First-principles data

crystal, space group, case, functional, volume [Å³ per atom], measured
CsCl-type MgAg, -, -, PBE+D4, 18, volume = 16.85 Å³/atom (diffraction)
hexagonal close-packed Zn, -, -, PBEsol, 14, volume = 15.21 Å³/atom (diffraction)
LiF, -, -0.5% isotropic strain within the (111) plane, PET-OMat-S (machine-learned potential), 8, unstrained LiF (Fm-3m): volume = 8.17 Å³/atom (diffraction)
KTaO3, Pm-3m, -, LAK, 13, "volume = 12.69 Å³/atom (298 K, diffraction)"
CaF2-type CoSi2, -, -2% strain applied along the [001] axis, RPBE, 13, unstrained CoSi2 (Fm-3m): volume = 12.87 Å³/atom (diffraction)
RuCuNb2, P4/mmm, -, PBEsol, 15, -
zinc-blende AlP, F-43m, -, GFN1-xTB (tight binding), 21, -
Cs2NaBiCl6, Fm-3m, -, PBEsol, 31, "volume = 31.87 Å³/atom (298 K, diffraction)"